Computed values

compound & symmetry & method & result & expt. \\
\hline
perovskite calcium stannate & - & rVV10 & formation energy -2.44 eV/atom & - \\
α-titanium aluminum carbide 312 & - & BEEF-vdW & formation energy -0.76 eV/atom & - \\
CsCl-type IrLu & - & LDA & net magnetic moment 0.00 μB/atom & - \\
bismuth tungstate & Pca21 & vdW-DF-cx & lattice constant a 5.433 Å; lattice constant b 16.433 Å; lattice constant c 5.419 Å & a = 5.434, b = 16.432, c = 5.456 Å (296 K, diffraction, on the paper's own axes) \\
gallium trichloride & C2/m & HSE06 & calculated band gap 5.83 eV & - \\
CoZr2 & I4/mcm & RPBE & formation energy -0.25 eV/atom & formation enthalpy -79.3 kJ/mol, or -0.274 eV per atom (by direct synthesis calorimetry) \\
BaGa2Si2O8 & C2/c & PBEsol & static dielectric constant 8.5 & BaGa2Si2O8 (phase not stated): static permittivity 7.6 (ceramic, microwave frequency) \\
gadolinium aluminate perovskite & - & PBE & spin moment of Gd 6.80 μB & ordered moment 6.1 μB (for Gd, below 0.83 of the Néel temperature, neutron diffraction) \\